CaO2 (I4/mmm)
functional: an estimate of Eu²⁺'s light (r²SCAN+U ΔSCF and a learned potential's force constants)
predicted Stokes shift ΔS for Eu²⁺: 0.62 eV
estimated Eu²⁺ emission bandwidth at 300 K: 372 meV

Ca3AlN3 (P2_1/c)
functional: an estimate of Eu²⁺'s light (r²SCAN+U ΔSCF and a learned potential's force constants)
predicted Stokes shift ΔS for Eu²⁺: 0.41 eV
estimated Eu²⁺ emission bandwidth at 300 K: 268 meV